Crystal & Space group & Case & Method & Remark & Result & experimental value \\
\hline
GaAlSTeSe & P1 & - & AK13 & - & average high-frequency dielectric constant 5.471; directionally averaged long-wavelength refractive index 2.339 & - \\
ordered Zn$_{0.25}$Cd$_{0.75}$S$_{0.5}$Te$_{0.5}$ & No. 42 & - & LDA+U & - & theoretical electronic band gap 0.54 eV & - \\
Cu2CdPbS2Se2 & Fmm2 & - & LAK & - & theoretical electronic band gap 0.00 eV & - \\
gold cadmium iodide (Au$_{2}$CdI$_{4}$) & No. 111 & - & LDA & - & formation enthalpy -0.45 eV per atom & - \\
NaSrP & F-43m & - & DD-PBE0 & - & theoretical smallest valence-to-conduction band gap at the same k-point 2.693 eV & - \\
BPO$_{4}$ & No. 216 & - & GGA-PBEsol & - & frequency of the lowest Γ-point optical mode (negative values denote imaginary frequencies) -175.2 cm-1; average high-frequency dielectric constant 2.288; directionally averaged long-wavelength refractive index 1.513; linear birefringence (e-ray index minus o-ray index) 0.000 & BPO4 (I-4): size of the birefringence = 0.0052 (at 1014 nm); BPO4 (quartz type, P3121): refractive index = 1.642 (at 589 nm); BPO4 (tetragonal I-4): electronic permittivity = 2.7 (single crystal, in the basal plane, 300 K, FTIR reflectivity) \\
Zr$_{2}$CN & No. 141 & - & r²SCAN & - & theoretical density 6.887 g/cm^3; mean nearest-neighbour (NN) spacing 2.314 Å; cell length a 4.643 Å; lattice parameter c 9.326 Å; average of the 6 shortest interatomic distances from the Zr site 2.325 Å & - \\
SnNb$_{4}$C$_{2}$P & No. 187 & - & GGA-PBEsol & without LO-TO splitting & highest Γ-point phonon frequency 637 cm-1 & - \\
yttrium carbide (Y$_{2}$C) & No. 194 & - & SOGGA & - & electronic density of states near the Fermi level (within about 0.2 eV) 1.011 states/eV per atom; structural energy difference relative to the R$\bar{3}$m form 38.21 meV atom⁻¹ & - \\
Ti-Mo-Co compound TiMoCo$_{6}$ & No. 123 & - & GGA-PBEsol & without LO-TO splitting & highest Γ-point phonon frequency 276 cm-1 & - \\
platinum gallium phosphide (Pt$_{5}$GaP) & No. 123 & - & HSE & - & electronic density of states near the Fermi level (within about 0.2 eV) 0.106 states/eV per atom & - \\
B2AsN & P-4m2 & at 8 GPa & B3PW91 & - & theoretical smallest valence-to-conduction band gap at the same k-point 1.167 eV & - \\
Rb$_{2}$TeS$_{2}$ & No. 36 & - & LDA & - & formation enthalpy -0.92 eV per atom & - \\
ordered LaGaTe$_{0.5}$Se$_{1.5}$ & No. 6 & - & r²SCAN & - & cell volume per atom 26.1 Å³/atom & - \\
Ta-Co-Ru compound Ta$_{2}$CoRu$_{5}$ & No. 139 & - & HSE & - & incompressibility 306 GPa & - \\
δ-WN & P-6m2 & +1% biaxial strain in the (10-10) plane & GGA-PBEsol & - & cell volume per atom 10.2 Å³/atom & unstrained WN (P-6m2): volume = 10.23 Å³/atom (diffraction) \\
Pd-Au-Zn compound Pd$_{2}$AuZn$_{3}$ & No. 123 & - & HSE & - & electronic density of states near the Fermi level (within about 0.2 eV) 0.211 states/eV per atom; VRH shear modulus G 50.08 GPa; Hill-averaged Young's modulus 133.8 GPa; C$_{11}$ 191.3 GPa; C$_{12}$ 94.04 GPa; C$_{13}$ 122.6 GPa & - \\
kesterite ZnCu$_{2}$GeSe$_{4}$ & - & - & SCAN & doubtful: it includes the strain energy of another functional's geometry & formation enthalpy -0.40 eV per atom & - \\
GaN & P42/mnm & - & r²SCAN & - & incompressibility 185 GPa & GaN (hexagonal, P63mc): bulk modulus = 188 GPa \\
ordered In$_{0.6}$Ga$_{0.2}$Al$_{0.2}$N & No. 160 & - & GGA-PBEsol & - & formation enthalpy -0.31 eV per atom & - \\
lanthanum rhodium telluride (LaRhTe) & No. 216 & - & GGA-PBEsol & without LO-TO splitting & highest Γ-point phonon frequency 157 cm-1 & - \\
silver antimonide (AgSb$_{2}$) & No. 164 & - & GGA-PBEsol & - & phonon-limited in-plane resistivity ρ$_{ab}$ at 300 K 13.69 μΩ cm; ρ$_{c}$ (phonon-limited, 300 K) 15.37 μΩ cm; electron-phonon interaction constant lambda 0.717; electron mean free path at 300 K 7.544 nm & - \\
TiSn$_{2}$S$_{3}$Se$_{3}$ & No. 156 & at 1 gigapascals & r2SCAN+rVV10 & without LO-TO splitting & highest Γ-point phonon frequency 350 cm-1 & - \\
ordered Mg$_{0.5}$Cd$_{0.5}$Se & No. 115 & fixed MgCdS$_{2}$ cell & HSE & - & theoretical electronic band gap 2.95 eV & - \\